DFT results

Q: What does r²SCAN+rVV10 give for substitutional Pt on the Rh site in Ru<sub>3</sub>RhAl<sub>4</sub> (Im-3m) (1 in every 4 substituted)?
A: The density of states within about 0.4 eV of the Fermi energy is 0.599 states/eV per atom.

Q: What does DFT-LDA give for orthorhombic TiNiSi(100) (Pnma) (9.2 Å slab)?
A: The work function is 4.70 eV.

Q: What does PBE0@PBE give for an isolated sheet of gamma-InSe (layer number N = 1)?
A: The calculated E<sub>g</sub> is 3.00 eV.
In the lab, InSe (gamma, layered, R3m) shows an optical gap of 1.9 eV (few layers, 2 layers, photoluminescence).

Q: What does GGA-PBEsol give for a slab model of the (100) surface of BaZn<sub>2</sub>Sn<sub>2</sub> (approximately 7 Å thick, with Na on the outermost Ba sites)?
A: The mean nearest-neighbour (NN) spacing is 2.839 Å, the distance between the outermost atomic planes is 5.163 Å and the minimum distance d<sub>min</sub> from a substitution site to any atom in the rest of the slab is 3.363 Å.

Q: What does GGA-PBEsol give for InGaAlP<sub>3</sub>(11-20) (P3m1) (4.0 Å slab)?
A: The γ<sub>surf</sub> is 0.66 J m⁻².

Q: What does PET-OMAD-S (machine-learned potential) give for a neutral vacant C site (site 1 of 2) in TaC (P6<sub>3</sub>mc) (Ta-rich case, periodic cell with 32 atoms)?
A: The E<sub>form</sub> is 1.37 eV.

Task: estimate the PET-OMat-S (machine-learned potential) result for a neutral Ga vacancy in GaAlP2 (Pmn21) (32-atom cell, from the pure elements).
Answer: E<sub>form</sub> 4.63 eV

Task: estimate the GGA-PBEsol result for a neutral vacant Ge site in W<sub>5</sub>Ge<sub>3</sub> (P6<sub>3</sub>/mcm) (Ge-rich case, periodic cell with 32 atoms).
Answer: E<sub>form</sub> 1.23 eV

Q: What does PET-MAD-S 1.6 (machine-learned potential) give for Ga<sub>2</sub>AlInAs<sub>2</sub>Bi<sub>2</sub> (Pm)?
A: The G<sub>Hill</sub> is 27.72 GPa, the aggregate Young's modulus Y (VRH) is 70.15 GPa, the Γ-point frequency of the computational cell's topmost phonon branch is 312.8 1/cm, the VRH Poisson's ratio is 0.265, the aggregate compressional wave velocity V<sub>P</sub> is 3.757 km s⁻¹ and the S-wave velocity of the polycrystalline material is 2.123 km s⁻¹.

Q: What does GGA-PBEsol give for a (110) film of GaBi (about 9 Å thick, with As for the outermost Bi)?
A: The E<sub>vac</sub> − E<sub>VBM</sub> is 4.54 eV.

Q: What does GGA-PBE give for Zn3SSeTe (Cm)?
A: The formation energy from the elements is -0.63 eV atom⁻¹.

Q: What does GGA-PBE give for Si<sub>2</sub>GeN<sub>4</sub> (I-42d)?
A: The ε<sub>∞</sub> (isotropic average) is 5.049, the directionally averaged long-wavelength refractive index is 2.247 and the double refraction (n<sub>e</sub> − n<sub>o</sub>) is 0.001.

Q: What does GGA-PBE give for MoRu(11-20) (P-6m2) (8.2 Å slab)?
A: The work function is 4.19 eV.

Q: What does vdW-DF-cx give for Pb<sub>4</sub>SnSe<sub>5</sub>(110) (I4/mmm) (12.1 Å slab)?
A: The calculated E<sub>g</sub> is 0.79 eV.

Q: What does DFT-LDA give for Co<sub>2</sub>P (I4/mmm) (+1.5% biaxial strain in the (001) plane)?
A: The density of states within about 0.4 eV of the Fermi energy is 0.618 states/eV per atom.

Task: estimate the GGA-PBEsol result for a neutral Nb vacancy in TaNb2N3 (P-6m2) (under +1.5% of biaxial strain in the (0001) plane, 24-atom cell).
Answer: density of states within about 0.4 eV of the Fermi energy 0.298 states/eV per atom